{"compound": "TiVMn", "space_group": "Imma", "method": "r²SCAN", "bulk modulus K [GPa]": 110}
{"compound": "Ni₃Ge₂", "space_group": "Pmma", "method": "r²SCAN", "formation energy from the elements [eV/atom]": -0.26}
{"compound": "Sc₂ZrZn", "space_group": "Imm2", "method": "r²SCAN", "Sc 3d PDOS at EF (states/eV/Sc atom)": 0.92, "Zr 4d PDOS at EF (states/eV/Zr atom)": 1.34, "Zn 3d PDOS at EF (states/eV/Zn atom)": 0.020}
{"compound": "K₃InF₆", "space_group": "Pn-3", "method": "r²SCAN", "hull distance [meV atom⁻¹]": 19, "cohesive energy per atom [eV/atom]": 4.00, "calculated density [g/cm³]": 3.19}
{"compound": "calcium pentafluoroaluminate", "space_group": "Immm", "method": "r²SCAN", "average atomic basin volume of calcium from Bader analysis [Å^3]": 11.9, "average atomic basin volume of aluminum from Bader analysis [Å^3]": 3.0, "average atomic basin volume of fluorine from Bader analysis [Å^3]": 15.7}
{"compound": "C₄H₇N₃O", "space_group": "P2₁/c", "method": "HSE06", "theoretical VBM–CBM gap [eV]": 6.37}
{"compound": "Li₆FeBr₆Cl₂", "space_group": "I4/mmm", "method": "r2SCAN+U", "Fe 3d PDOS per atom integrated over occupied states": 6.2, "centroid of the occupied Fe 3d PDOS (E_VBM = 0) [eV]": -3.41, "Br 4p PDOS per atom integrated over occupied states": 5.7, "centroid of the occupied Br 4p PDOS (E_VBM = 0) [eV]": -1.97, "Cl 3p PDOS per atom integrated over occupied states": 5.8, "centroid of the occupied Cl 3p PDOS (E_VBM = 0) [eV]": -2.11}
{"compound": "Tl₂Cr₂TiSe₆", "space_group": "C2/m", "method": "r2SCAN+rVV10", "cell volume per atom [Å^3/atom]": 24.5}
{"compound": "Re₂O₄Cl₅", "space_group": "P1", "method": "r2SCAN+rVV10", "elastic stiffness constant C11 [GPa]": 19.3, "elastic stiffness constant C12 [GPa]": 7.2, "elastic stiffness constant C13 [GPa]": 8.5, "elastic stiffness constant C22 [GPa]": 23.5, "elastic stiffness constant C23 [GPa]": 8.2, "elastic stiffness constant C33 [GPa]": 26.3}
{"compound": "Cs4SnGeS6", "space_group": "Cm", "method": "r2SCAN+rVV10", "mean Bader charge on cesium atoms [e]": 0.82, "mean Bader charge on tin atoms [e]": 1.55, "mean Bader charge on germanium atoms [e]": 1.40, "mean Bader charge on sulfur atoms [e]": -1.04}
{"compound": "CsLa₂CuTeSe₃", "space_group": "Cmcm", "method": "r2SCAN+rVV10", "centroid of the occupied Se 4p PDOS (E_VBM = 0) [eV]": -2.33}
{"compound": "HfMoAg", "space_group": "P4/nmm", "method": "r²SCAN", "ρλ along the worst axis [×10⁻¹⁶ Ω m²]": 17.2}
{"compound": "Mg2Pt4Al3", "space_group": "Cmce", "method": "r²SCAN", "imaginary part of the dielectric constant due to interband transitions at 3 eV": 10, "imaginary part of the dielectric constant due to interband transitions at 5 eV": 5.8}
{"compound": "Ba₂CrTaS₆", "space_group": "R-3m", "method": "r2SCAN shifted to the HSE06 gap", "refractive index n (λ → ∞)": 2.97, "electronic contribution to the dielectric constant": 8.83, "n(589 nm)": 3.94, "birefringence Δn at long wavelengths": 0.150, "birefringence at 589 nm": 0.382, "lowest photon energy with direct absorption coefficient α_dir ≥ 1 μm⁻¹ [eV]": 1.77}
{"compound": "Chevrel-phase PuMo₆Se₈", "space_group": "R-3", "method": "r²SCAN", "formation energy from the elements [eV/atom]": -0.83}
{"compound": "cesium iodate", "space_group": "Pmn2₁", "method": "r²SCAN", "theoretical direct gap Eg^dir [eV]": 3.43, "theoretical electronic band gap Eg with SOC included [eV]": 3.35, "experiment": "CsIO3 (R3m): band gap 4.2 eV (powder)"}
{"compound": "ordered Hf₀.₇₅Zr₀.₂₅Zn", "space_group": "P4/mmm", "method": "r²SCAN", "closest Hf–Zn contact distance [angstrom]": 2.83, "closest Zr–Zn contact distance [angstrom]": 2.88}
{"compound": "Li₂ZnGa", "space_group": "F-43m", "method": "r²SCAN", "closest Li–Ga contact distance [angstrom]": 2.64, "smallest lithium–lithium separation d_min [angstrom]": 2.64, "closest Li–Zn contact distance [angstrom]": 2.64}
{"compound": "SrPd3Cu2", "space_group": "P6/mmm", "method": "r²SCAN", "principal EFG component Vzz at the Sr site [×10²¹ V/m²]": 3.65, "Sr-site field-gradient asymmetry parameter": 0.00, "size of the Sr NMR quadrupolar coupling CQ [MHz]": 26.9, "highest NQR transition frequency for Sr [MHz]": 4.48, "principal EFG component Vzz at the Pd site [×10²¹ V/m²]": -8.65, "Pd-site field-gradient asymmetry parameter": 0.55}
{"compound": "BaAg2As2", "space_group": "I4/mmm", "method": "r²SCAN", "DOS at EF [per eV per atom]": 0.31}
{"compound": "Bi₂MgNiO₆", "space_group": "P2₁/c", "method": "r2SCAN+U", "calculated density [g/cm³]": 8.41}
{"compound": "Ca₃Si₄", "space_group": "Immm", "method": "r²SCAN", "mean interband ε″ (800–2500 nm)": 17}
{"compound": "TiNbAlN", "space_group": "P-6m2", "method": "r²SCAN", "modulus of elasticity in shear [GPa]": 115, "tensile modulus [GPa]": 286, "Poisson's ratio σ": 0.24, "calculated density [g/cm³]": 5.56, "bulk modulus −V(∂P/∂V) [GPa]": 184, "universal anisotropic index": 0.13}
{"compound": "thiophosphoryl fluoride", "space_group": "P2₁/c", "method": "HSE06", "theoretical VBM–CBM gap [eV]": 6.22}
{"compound": "Y2CoAgC", "space_group": "P4/mmm", "method": "r²SCAN", "principal EFG component Vzz at the Ag site [×10²¹ V/m²]": -2.10, "Ag-site field-gradient asymmetry parameter": 0.00, "principal EFG component Vzz at the C site [×10²¹ V/m²]": -2.68, "C-site field-gradient asymmetry parameter": 0.00}
{"compound": "CoIrZnAl", "space_group": "F-43m", "method": "r²SCAN", "mean Bader charge on cobalt atoms [e]": -0.28, "mean Bader charge on iridium atoms [e]": -2.24, "mean Bader charge on zinc atoms [e]": 0.43, "mean Bader charge on aluminum atoms [e]": 2.09}
{"compound": "NdTa₃O₉", "space_group": "P2₁/m", "method": "r²SCAN", "modulus of elasticity in shear [GPa]": 93.1, "tensile modulus [GPa]": 230, "Poisson's ratio σ": 0.24, "calculated density [g/cm³]": 8.25, "bulk modulus −V(∂P/∂V) [GPa]": 146, "universal anisotropic index": 0.64}
{"compound": "InAlP2", "space_group": "P-4m2", "method": "r²SCAN", "size of the Al NMR quadrupolar coupling CQ [MHz]": 2.60, "highest NQR transition frequency for Al [MHz]": 0.779, "principal EFG component Vzz at the P site [×10²¹ V/m²]": -1.19, "P-site field-gradient asymmetry parameter": 0.44}
{"compound": "Zr2CI2", "space_group": "P-3m1", "method": "r2SCAN+rVV10", "closest Zr–C contact distance [angstrom]": 2.38, "closest Zr–I contact distance [angstrom]": 2.98}
{"compound": "LuBiSe3", "space_group": "R3m", "method": "r2SCAN+SOC", "spin-orbit-induced spin splitting in the valence band [meV]": 97, "spin-splitting parameter α of the valence band [eV Å]": 0.94, "energy separation of the spin-split conduction bands [meV]": 280, "SOC-induced spin-splitting parameter α (conduction band) [eV Å]": 2.5}
{"compound": "NiRh₅Ir₆", "space_group": "Immm", "method": "r²SCAN", "average atomic basin volume of nickel from Bader analysis [Å^3]": 9.8, "average atomic basin volume of rhodium from Bader analysis [Å^3]": 13.0, "average atomic basin volume of iridium from Bader analysis [Å^3]": 15.0}
{"compound": "CsCuS₄", "space_group": "P2₁2₁2₁", "method": "r2SCAN+rVV10", "hull distance [meV atom⁻¹]": 5, "cohesive energy per atom [eV/atom]": 3.42, "calculated density [g/cm³]": 3.53}